Task: estimate the r2SCAN result for Ca2Ni2Zn (Immm, No. 71).
Answer: unit-cell parameter a 4.120 Å, cell parameter along the b axis 5.245 Å, lattice parameter c 8.752 Å, density 4.617 g/cm^3, mean NN distance 2.666 Å and shortest interatomic distance 2.463 Å

Task: estimate the HSE06+D3 result for a freestanding sheet of magnesium metagermanate (P21/m, No. 11) (1 layer).
Answer: calculated bandgap 5.77 eV
In experiments on bulk MgGeO3 (Pbca), the optical gap is 5.68 eV (polycrystal, 295 K, diffuse reflectance).

Q: What does r2SCAN give for neutral V_Zr in CHfSZr (R3m, No. 160) (28-atom cell, from the pure elements)?
A: The energy of formation is 4.69 eV.

Q: What does LDA give for Sc_Fe (next to 4 Al and 4 Fe) in D03 triiron aluminide (1 in 24)?
A: The DOS near EF (about ±0.4 eV) is 1.136 states/eV per atom, the DOS spin polarization near EF is -9.00 %, the M_tot per cell is 40.26 μ_B and the maximum site-projected spin moment is 2.195 μ_B.

Task: estimate the SOGGA result for ILaNiO6(11-20) (P312, No. 149) (7.8 Å film).
Answer: electron affinity (EA) 5.04 eV

Q: What does PBEsol give for Sn_Ge in Cu2Ge2Mg2Y (R-3m, No. 166) (1 in 8)?
A: The substitution energy E_sub is 0.47 eV.

Task: estimate the r2SCAN result for Co_Si in orthorhombic magnesium silicon nitride (Pna21, No. 33) (1 in 8) (remark: doubtful).
Answer: calculated largest spacing between adjacent energy levels near the Fermi level 2.264 eV
As measured, undoped MgSiN2 (Pna21) has a band gap of 5.6 eV (X-ray emission and absorption).

Task: estimate the PBEsol result for the (100) surface of Zr5Cu2Al (I4/mmm) (10.7 Å film).
Answer: work function Φ 3.76 eV

Q: What does PBEsol give for NiSiP2 (P3m1)?
A: The lowest ω_opt(Γ) (< 0 if imaginary) is 99.33 1/cm.

Q: What does LDA give for a (100)-oriented slab of cobalt distannide (about 13 Å thick)?
A: The work function Φ is 4.49 eV.

Q: What does PET-OMAD-S (machine-learned potential) give for AuV6 (R-3, No. 148)?
A: The c44 is 45.34 GPa, the Voigt-Reuss-Hill Poisson ratio ν_VRH is 0.385, the longitudinal sound velocity vl (polycrystalline) is 5.208 km s⁻¹, the transverse sound velocity vt of the polycrystalline aggregate is 2.255 km s⁻¹ and the Debye characteristic temperature from elastic data is 318.7 K.

Q: What does LDA give for Sc2CoSi2 (C2/m)?
A: The DOS near EF (about ±0.4 eV) is 0.708 states/eV per atom.

Q: What does r2SCAN+rVV10 give for neutral H_i in Hf3N2Zr (C2/m, No. 12) (36-atom cell, from the pure elements) (remark: doubtful: it includes the strain energy of another functional's geometry)?
A: The energy of formation is -1.22 eV.

Task: estimate the r2SCAN result for Br_Te (6-fold site) in Nb3Te4 (P63/m, No. 176) (1 in 16).
Answer: substitution energy E_sub -0.03 eV

Task: estimate the r2SCAN result for Ir_Rh in Al2LaNiRh (Cmme, No. 67) (1 in 6).
Answer: DOS near EF (about ±0.4 eV) 0.599 states/eV per atom

Task: estimate the PBEsol result for the (110) surface of La5As4Bi (I4/mmm) (6.2 Å film).
Answer: work function Φ 3.70 eV